First-principles data

Crystal	Symmetry	Case	observed	Theory	Remark	Result
BCo7P2Pr2	#191	-	-	DFT-PBE	-	volume 13 Å^3/atom
Ni2Pd	#164	+1% [0001] uniaxial strain	-	DFT-PBEsol	doubtful: the run may have ended in a false, metastable or unconverged electronic or spin state	density of states N(E) averaged over approximately E_F ± 0.2 eV 1.192 states/eV per atom; mean carrier speed at the Fermi energy 2.775 10⁵ m/s; largest atomic spin magnetic moment 0.000 μ_B; ΔE vs. the undeformed cell 2.976 meV/atom; uniaxial stress (tension positive) 32.84 GPa
Be2CdHgS4	#156	-	-	DFT-r2SCAN	-	ε(0) 11
Ge3Ru4Si	#146	-	-	PET-OMat-S (machine-learned potential)	-	lowest optical phonon frequency at Γ (imaginary shown as negative) 114.4 cm-1
FePd3	#12	-	-	MACE-MPA-0 (machine-learned potential)	without LO-TO splitting	maximum zone-center phonon frequency (no LO-TO splitting) 220 cm-1
As8NbTaW2	#8	biaxially strained by -2% in the (100) plane	-	DFT-r2SCAN	-	density of states N(E) averaged over approximately E_F ± 0.4 eV 0.298 states/eV per atom; ΔE vs. the undeformed cell 13.15 meV/atom; ⟨σ_∥⟩ (tension positive) -6.259 GPa
stishovite (O2Si)	#136	-	volume 7.77 Å³/atom (diffraction)	DFT (LDA)	-	volume 8 Å^3/atom
HfO4V	#59	at p = 8 GPa	-	MACE-MPA-0+D3(BJ) (machine-learned potential)	-	volume 10 Å^3/atom